With PET-MAD-S 1.6 (machine-learned potential), we obtain for In5GaAsP2Sb3 (Pm) a cell volume per atom of 29.6 Å3/atom.

Calculations on cubic zirconium silicate (F-43m) with PBE yield a cell volume per atom of 23.8 Å3/atom. In experiments on ZrSiO4 (I41/amd), the volume is 10.97 Å³/atom (diffraction).

Calculations on orthorhombic B4 Co3 Fe1 Ni4 (Amm2) with PET-OMat-S (machine-learned potential) yield a cell volume per atom of 8.7 Å3/atom.

Calculations on monoclinic Mo1 S4 Ti1 (Cm) with r2SCAN+D3(BJ) yield a cell volume per atom of 18.3 Å3/atom.

Calculations on S phase (MgCuAl2) with PET-OMat-S (machine-learned potential) yield a cell volume per atom of 16.5 Å3/atom. In experiments on it, the volume is 16.55 Å³/atom (diffraction).

With LDA, we obtain for vacancy-ordered double perovskite rubidium hexaiodoplatinate a cell volume per atom of 35.6 Å3/atom. In the lab, it shows a volume of 39.20 Å³/atom (diffraction).

With PET-OMAD-S+D3(BJ) (machine-learned potential), we obtain for Al2InGaTeSe3 (Cm) a cell volume per atom of 25.5 Å3/atom.

With PET-OMat-S (machine-learned potential), we obtain for alpha-germanium a cell volume per atom of 24.0 Å3/atom. Measurements on Ge (Fd-3m) find a volume of 22.64 Å³/atom (298 K, diffraction).